DFT results

At the GW (G0W0@PBEsol) level, TiZrO4 (P-4m2) (under 3 GPa pressure) shows a calculated VBM–CBM gap of 3.98 eV. As measured, TiZrO4 (alloy, Pbcn) at ambient pressure has a band gap of 3.65 eV (diffuse reflectance at room temperature).
At the AM05 level, ZrO2 (C2/m) (cell parameters taken from TiO2) shows a calculated VBM–CBM gap of 3.85 eV. In experiments on unstrained ZrO2 (phase not stated), the band gap is 5.8 eV.
At the GGA-PBE level, Au5Cu3Sn8 (C2/m) (+1.5% (001) biaxial strain, out-of-plane dimension fixed) shows a calculated VBM–CBM gap of 0.00 eV.
According to HSE06@PBE, hexagonal WO3 (P6/mmm) has a calculated VBM–CBM gap of 2.21 eV. Experiment gives WO3 (hexagonal, P6/mmm) an optical gap of 3.17 eV (nanostructure, hydrothermal nanosheet film grown with 20% ethanol, UV-Vis Tauc plot).
According to mBJ, Cd2PI (R3m) (+1.5% biaxial strain in the (0001) plane) has a calculated VBM–CBM gap of 0.97 eV.
At the HSE level, GaSc2AlN4 (I4/mmm) (at 6 GPa) shows a calculated VBM–CBM gap of 1.67 eV.
According to r²SCAN, ScNbZr2H6 (Amm2) (at 1.5 GPa) has a calculated VBM–CBM gap of 0.00 eV.
According to SCAN, TaNbCN (P3m1) (under 2.5 GPa pressure) has a calculated VBM–CBM gap of 0.00 eV.